Simulation summary

Q: What does CHGNet 0.3.0 (machine-learned potential) give for Mg<sub>3</sub>SnS<sub>4</sub> (space group P4/mmm, #123)?
A: The volume is 19.6 Å³/atom.

Q: What does MS2 give for Mo<sub>3</sub>Rh<sub>2</sub>Pt (space group P3m1, #156)?
A: The density of states within about 0.2 eV of the Fermi level is 1.041 states/eV per atom.

Q: What does PBEsol give for GeHfO<sub>3</sub> (space group R3m, #160) (remark: without LO-TO splitting)?
A: The top optical phonon is 649 cm-1.

Task: estimate the r2SCAN+D3(BJ) result for TaWSe<sub>3</sub>S (space group Pm, #6) (-0.75% equibiaxial strain in (001)).
Answer: lattice constant a 5.760 Å, lattice constant b 3.323 Å, lattice constant c 6.617 Å, density 8.669 g/cm³, mean distance to the nearest neighbour 2.484 Å and shortest distance from Ta to its first shell of neighbours 2.429 Å

In the lab, unstrained TiAu (Pm-3m) shows a volume of 17.23 Å³/atom (diffraction).
Q: What does HISS give for B11 TiAu (+1.6% [001] uniaxial strain)?
A: The volume is 16.6 Å³/atom.

Task: estimate the HISS result for CrAl<sub>2</sub>Ga<sub>2</sub> (space group Fmmm, #69) (remark: doubtful: the cell and its end members may not have kept one structure).
Answer: energy of mixing from CrGa4 and CrAl4 in the Im-3m structure -12.67 meV/atom

Q: What does PBEsol give for Zr<sub>2</sub>Mo<sub>3</sub>N<sub>5</sub> (space group P-6m2, #187)?
A: The bulk modulus is 313 GPa.

Q: What does LAK give for Ta<sub>2</sub>Nb<sub>3</sub>W (space group R-3m, #166) (remark: doubtful: it includes the strain energy of another functional's geometry)?
A: The energy of formation is 0.10 eV/atom.

Task: estimate the r²SCAN result for ThCr2Si2-type LaCo2P2 (space group I4/mmm) (at 2 GPa).
Answer: volume 15.7 Å³/atom

Task: estimate the PBEsol+DMFT result for D019 Mn<sub>3</sub>Ge (+2.4% (0001) biaxial strain, out-of-plane dimension fixed).
Answer: largest lasting moment of a d shell in the paramagnet 3.318 μB and largest instantaneous moment of a d shell 3.530 μB

Task: estimate the PET-OMat-S (machine-learned potential) result for Ba2Sr4Se3Te3 (space group C2/m).
Answer: energy of formation -1.89 eV/atom

Experiment gives unstrained Bi2Te3 (R-3m) a volume of 33.95 Å³/atom (diffraction).
Q: What does r2SCAN+rVV10 give for rhombohedral Bi2Te3 (space group R-3m) (-1.5% uniaxial strain along [11-20])?
A: The volume is 34.8 Å³/atom.